Computed values

Crystal & Symmetry & Case & expt. & Theory & Remark & Result \\
\hline
KCo2In9 & P6/mmm & +3% biaxial strain in the (10-10) plane & unstrained KCo2In9 (P6/mmm): volume = 23.63 Å³/atom (293 K, diffraction) & MACE-MPA-0 (machine-learned potential) & - & mean atomic volume 25.4 Å³/atom \\
Ga$_{2}$SbI & P-6m2 & - & - & rev-vdW-DF2 & - & mean atomic volume 34.0 Å³/atom \\
HfTiS2Se2 & - & sheet, +3% biaxial strain in its plane & - & DFT (PBE) & doubtful & valence band maximum below the vacuum level 5.80 eV \\
K2BiAsSnS6 & P3 & +1% biaxial strain in the (0001) plane & - & PET-OMat-S (machine-learned potential) & - & E$_{strain}$ 1.287 meV atom⁻¹; mean in-plane stress σ$_{∥}$ (positive = tensile) 0.736 GPa \\
WMoS$_{2}$Se$_{2}$ & Pm & - & - & r2SCAN+D3(BJ) & - & mean atomic volume 19.3 Å³/atom \\
ScInN$_{2}$ & P4/nmm & - & - & PET-OMAD-S (machine-learned potential) & - & Hill shear modulus 112.5 GPa; Young's modulus E in the Hill approximation 280.0 GPa; elastic constant C$_{11}$ 354.9 GPa; elastic constant C$_{12}$ 72.67 GPa; elastic constant C$_{13}$ 125.8 GPa; elastic constant C$_{33}$ 289.7 GPa \\
YSc$_{2}$InN$_{4}$ & Cccm & - & - & revPBE & doubtful & hole effective mass (harmonic mean over directions) 0.376 mₑ \\
Mg$_{3}$ZnO$_{4}$ & Pm-3m & +1.6% biaxial strain in the (001) plane, other dimensions held & - & HSE06@PBE & - & calculated smallest direct gap 4.563 eV \\
zirconium(I) bromide & R-3m & +2.4% biaxial strain in the (0001) plane & unstrained ZrBr (R-3m): volume = 24.86 Å³/atom (diffraction) & vdW-DF-cx & - & mean atomic volume 25.2 Å³/atom \\
In$_{4}$PAsSb$_{2}$ & P3m1 & - & - & DFT (PBE) & - & lowest optical-branch frequency at the BZ center (negative for an imaginary mode) 29.46 cm-1 \\
SnGe2SiO8 & C2/m & +1.5% biaxial strain in the (001) plane & - & MACE-MPA-0 (machine-learned potential) & - & E$_{strain}$ 5.194 meV atom⁻¹; mean in-plane stress σ$_{∥}$ (positive = tensile) 5.519 GPa \\
GaAlO$_{3}$ & Pm-3m & - & - & DFT (LDA) & - & density 5.132 g cm⁻³; average nearest-neighbor distance 1.951 Å; a-axis length 3.604 Å; ⟨d⟩ from the Ga site to its 12 NNs 2.549 Å \\
Sn$_{4}$PbGe$_{3}$ & Pm & +1.5% shear strain between [010] and [001] & - & DFT (PBEsol) & - & electronic DOS in a window of about ±0.2 eV centered on the Fermi energy 0.111 states/eV per atom; E$_{strain}$ 0.360 meV atom⁻¹; σ$_{shear}$ 0.247 GPa \\
ZrTiH4 & C2/m & -1% biaxial strain in the (001) plane & - & DFT (PBE) & - & DOS at E$_{F}$ 0.321 states/eV per atom; E$_{strain}$ 0.750 meV atom⁻¹; mean in-plane stress σ$_{∥}$ (positive = tensile) -1.166 GPa \\
Ir$_{2}$CoNiSi$_{4}$ & Pm & - & - & MACE-MPA-0 (machine-learned potential) & - & K$_{0}$ 190 GPa \\
CdHgZnSe$_{3}$ & P3m1 & - & - & SCAN & doubtful: it includes the strain energy of another functional's geometry & formation energy -0.54 eV atom⁻¹ \\
CsTlAs$_{2}$F$_{12}$ & P-1 & - & - & PET-MAD-S 1.6 (machine-learned potential) & - & K$_{0}$ 18 GPa \\
InGaS2 & P63mc & on the lattice of InGaSe2 & - & HSE06@PBE & - & calculated smallest direct gap 1.173 eV \\
silver(I) chloride & F-43m & - & - & DFT (PBEsol) & - & energy relative to the Cmcm phase 95.86 meV atom⁻¹ \\
zinc-blende GaP & F-43m & - & highest zone-centre phonon = 364.2 cm⁻¹ (far-infrared ellipsometry) & DFT (PBEsol) & without LO-TO splitting & maximum zone-center phonon frequency (no LO-TO splitting) 358 cm-1 \\
nickel(II) selenide & Fm-3m & +0.5% biaxial strain in the (001) plane & - & DFT (PBEsol) & - & calculated energy band gap 0.00 eV \\
LaLuY$_{2}$O$_{6}$ & Pm & -3% uniaxial strain along [010], other dimensions held & - & DFT (r2SCAN) & - & average nearest-neighbor distance 2.244 Å; minimum first-shell coordination distance d$_{min}$ of O 2.148 Å; first-shell O bond distance (max.) 3.027 Å \\
NiTa2O6 & P-1 & -2% biaxial strain in the (001) plane & unstrained NiTa2O6 (P42/mnm): volume = 11.33 Å³/atom (diffraction) & PET-OMat-S (machine-learned potential) & - & mean atomic volume 12.6 Å³/atom \\
Sn4O7Te & Pmm2 & on the lattice of Zr4O7Te & - & DFT (PBEsol) & - & average nearest-neighbor distance 2.110 Å; average distance from the Sn site to its first coordination shell 2.163 Å \\
Ta$_{2}$Nb$_{2}$CN$_{3}$ & I4/mmm & at 10 GPa & - & DFT (PBEsol) & - & electronic DOS in a window of about ±0.2 eV centered on the Fermi energy 0.422 states/eV per atom \\
chalcopyrite copper indium selenide & - & - & density = 5.77 g/cm³ (chalcopyrite), a = 5.785, c = 11.57 Å (chalcopyrite, 298 K) & DFT (PBE) & - & density 5.481 g cm⁻³; average nearest-neighbor distance 2.500 Å; a-axis length 5.872 Å; cell length c 11.82 Å; ⟨d⟩ from the In site to its 4 NNs 2.658 Å \\
zinc-blende gallium(III) antimonide & - & - & - & DFT (LDA) & - & mean atomic volume 27.6 Å³/atom \\
Al3B5N8 & Pmm2 & at 1.5 GPa & - & rev-vdW-DF2 & - & a-axis length 5.444 Å; unit cell dimension b 6.014 Å; cell length c 4.822 Å; density 2.598 g cm⁻³; average nearest-neighbor distance 1.517 Å; minimum first-shell coordination distance d$_{min}$ of B 1.386 Å \\
Si$_{5}$C$_{4}$Ge & R3m & - & - & DFT (PBE) & doubtful & electronic DOS in a window of about ±0.2 eV centered on the Fermi energy 0.120 states/eV per atom \\
Ba$_{2}$CaTi$_{3}$O$_{9}$ & Cmmm & +2.4% shear strain between [001] and [100] & - & DFT (r2SCAN) & doubtful & hole effective mass (harmonic mean over directions) 1.233 mₑ \\
Pb$_{6}$S$_{3}$Se$_{2}$Te & P4/mmm & at 0.5 GPa & - & PET-OMAD-S (machine-learned potential) & - & mean atomic volume 27.8 Å³/atom \\
AlInPAs & R3m & +0.8% biaxial strain in the (11-20) plane & - & PET-OMat-S (machine-learned potential) & - & mean atomic volume 25.2 Å³/atom \\